DFT results

crystal	symmetry	system	theory	remark	result	expt.
CaCu5-type SrCu5	P6/mmm	-3% biaxial strain in the (0001) plane	DFT-LDA	-	theoretical energy gap 0.00 eV	-
Ga₅N₂Sb₃	#44	at 3 GPa	DFT-LDA	-	density of states within about 0.2 eV of the Fermi energy 0.233 states/eV per atom	-
ordered Mg₀.₅Zn₀.₅O	#8	P3m1 order	DFT-LDA	-	volume per atom 11.5 Å^3/atom	-
SrSc₂ZrO₆	#14	-	DFT (PBE)	doubtful: it includes the strain energy of another functional's geometry	formation energy -3.20 eV atom⁻¹	-
L12 PtAu₃	-	-	PBE+SOC	-	theoretical energy gap 0.00 eV	-
NiBi2SnO6	R3	-	DFT (PBEsol)	doubtful	hole effective mass (harmonic mean over directions) 4.065 m_e	-
Fe₂PtCo₉	#123	-	MACE-MPA-0 (machine-learned potential)	-	volume per atom 11.6 Å^3/atom	-
LaNi₂Sn₂	#139	-	MACE-MPA-0 (machine-learned potential)	-	volume per atom 21.3 Å^3/atom	-
Ti₃SiC₄	#215	-	HSE06 hybrid DFT	-	theoretical energy gap 1.73 eV	-
AgCuAl₂	#160	-	DFT (PBE)	-	volume per atom 15.6 Å^3/atom	-
ZrTa₂Nb₃N₆	#12	-	DFT (PBE)	doubtful: the cell's symmetry or starting geometry may have kept it from a lower structure	density of states within about 0.4 eV of the Fermi energy 0.427 states/eV per atom	-
β-TaNO	P21/c	-2.4% uniaxial strain along [001]	PBE0@PBE	-	theoretical energy gap 3.86 eV	unstrained TaNO (P21/c): band gap = 2.5 eV (approximate value)
MoTaS₃Se	#187	on the lattice of MoReS3Se	PBE+D3(BJ)	-	maximum atom-resolved spin moment 0.104 μB	-
ordered Hf₀.₅Zr₀.₅SiO₄	#119	-	DFT-LDA	doubtful: it includes the strain energy of another functional's geometry	formation energy -3.59 eV atom⁻¹	-
rock-salt ZrN	Fm-3m	-	rev-vdW-DF2	without LO-TO splitting	ω_max(Γ) 494 cm^-1	-
Ce₂BiO₂	#139	-	DFT (PBEsol)	-	net spin moment 0.21 Bohr magnetons per atom	-
GaAlO₃	#8	+3% uniaxial strain along [001], other dimensions held	HSE06@PBE	-	theoretical direct gap Eg,dir 4.906 eV	GaAlO3 (alloy, R-3c): band gap = 6.45 eV (film, XPS energy-loss onset)
ordered Hg₀.₅Zn₀.₅Se	#160	+2% biaxial strain in the (0001) plane	DFT (PBEsol)	-	strain energy 5.221 meV/atom; mean biaxial stress (tension positive) 1.782 GPa	-
nickeline (NiAs)	P63/mmc	-	DFT (PBE)	without LO-TO splitting	ω_max(Γ) 274 cm^-1	-
TiNiSi₂	#123	+3% biaxial strain in the (001) plane	DFT-LDA	-	volume per atom 12.5 Å^3/atom	-
TiSn2S3Se3	P3m1	-0.8% uniaxial strain along [1-100]	SevenNet-l3i5+D3(BJ) (machine-learned potential)	-	volume per atom 22.5 Å^3/atom	-
TiMoN₂	#164	at 10 GPa	DFT (PBEsol)	without LO-TO splitting	ω_max(Γ) 655 cm^-1	-
CuPt-ordered InGaAs2	R3m	-	DFT (PBE)	without LO-TO splitting	ω_max(Γ) 235 cm^-1	-
ordered In₀.₄Ga₀.₂Al₀.₄N	#160	+2.4% biaxial strain in the (0001) plane	DFT (PBEsol)	-	lattice strain Δd/d0 of the (0001) planes -1.167 %	-